Computed values

Crystal & Space group & Case & Method & Remark & Volume [Å³ per atom] & experimental value \\
\hline
tetragonal CdPb4S5 & I4/m, no. 87 & - & TM & - & 25.0 & - \\
HfSnS4 & I-4 & - & DFT-LDA & doubtful: it relaxed to a cell whose proportions differ from the given one's by over 8% & 25.4 & - \\
hexagonal AlTa3C2 & P63/mmc, no. 194 & +1% uniaxial strain along [1-100] & PET-OMAD-S (machine-learned potential) & - & 13.1 & unstrained AlTa3C2 (P63/mmc): volume 13.18 Å³/atom (293 K, diffraction) \\
half-Heusler CuMgBi & F-43m & at 3 GPa & SG4 & - & 20.3 & - \\
Sn2AsSe & R-3m & - & optB86b-vdW & - & 25.4 & - \\
orthorhombic KCO2H & Cmcm, no. 63 & - & vdW-DF-cx & - & 13.9 & - \\
trigonal Zn2SrP2 & P-3m1, no. 164 & at 12 GPa & GGA-PBEsol & - & 17.5 & - \\
orthorhombic VTaAsP & Imm2, no. 44 & - & GGA-PBEsol & - & 15.0 & - \\
monoclinic PdKRbBrCl3 & Pm, no. 6 & - & vdW-DF2 & - & 32.9 & - \\
tetragonal GaCu2Ag4 & I4/mmm, no. 139 & - & r2SCAN meta-GGA & - & 16.5 & - \\
monoclinic MoW3S4O4 & Pm, no. 6 & -3% uniaxial strain along [100] & rVV10 & - & 14.9 & - \\
monoclinic InKSiGeO6 & C2, no. 5 & - & MACE-MPA-0 (machine-learned potential) & - & 13.4 & - \\
cubic Ru3Ti & Pm-3m, no. 221 & - & r2SCAN meta-GGA & - & 14.0 & - \\
Cs2NaGaF6 & Fm-3m & - & r2SCAN meta-GGA & - & 16.3 & - \\
orthorhombic AlWTi & Cmcm, no. 63 & - & r2SCAN meta-GGA & - & 15.6 & - \\
monoclinic AlGa2B3N2As4 & Cm, no. 8 & - & PET-MAD-S 1.6 (machine-learned potential) & - & 14.5 & - \\